Simulation summary

According to WC, BiNb2Ta3 (space group Cmmm) has a volume of 19 A^3/atom.
At the OFR2 level, alpha-cristobalite germanium dioxide (space group P41212) shows a volume of 14 A^3/atom. When GeO2 (P42/mnm) is measured, the volume is 9.21 Å³/atom (diffraction).
According to SevenNet-l3i5 (machine-learned potential), AlAuS2 (space group I-42d) has a volume of 22 A^3/atom.
According to DFT-r2SCAN, ordered Ga0.5Al0.5As0.25Sb0.75 (space group P3m1) ((11-20)-plane biaxial strain: -2%) has a volume of 27 A^3/atom.
At the HSE03 level, CuPd2Zn (space group Fm-3m) shows a volume of 14 A^3/atom.
At the EAM (force field) level, Ni5Pd (space group P-6m2) shows a volume of 12 A^3/atom.
According to DFT-PBEsol, CoNb2Ti (space group Imm2) has a volume of 15 A^3/atom.
At the DFT-PBEsol level, V4N (space group Cmmm) (remark: doubtful: it relaxed to a cell whose proportions differ from the given one's by over 8%) shows a volume of 11 A^3/atom.
At the DFT-HSE06 level, Hf2Ti2C (space group P-3m1) shows a volume of 17 A^3/atom.
At the MACE-MPA-0 (machine-learned potential) level, Pb6CdSe7 (space group I4/mmm) (-1% biaxial strain in the (110) plane) shows a volume of 29 A^3/atom.
According to EDIP (force field), open-framework silicon (Si24) (space group Cmcm) has a volume of 22 A^3/atom. Measurements on Si (Fd-3m) find a volume of 20.02 Å³/atom (diffraction).
At the SevenNet-l3i5+D3(BJ) (machine-learned potential) level, YBa2SbO6 (space group R-3) shows a volume of 15 A^3/atom.